Q: What does HSE06 give for Ti4Zn (I4/mmm) (remark: doubtful: it relaxed to a cell whose proportions differ from the given one's by over 8%)?
A: The V/N is 16.7 Å3/atom.

Task: estimate the GFN1-xTB (tight binding) result for rock-salt PbSe (Fm-3m).
Answer: V/N 26.0 Å3/atom
Experimentally, it has a volume of 28.45 Å³/atom (120 K, diffraction).

Task: estimate the PBEsol result for Cs2Sn2Te5S (P1).
Answer: V/N 39.4 Å3/atom

Q: What does r2SCAN give for ZrIrSb (F-43m) ((001) biaxial strain, ε = -3.6%)?
A: The V/N is 20.3 Å3/atom.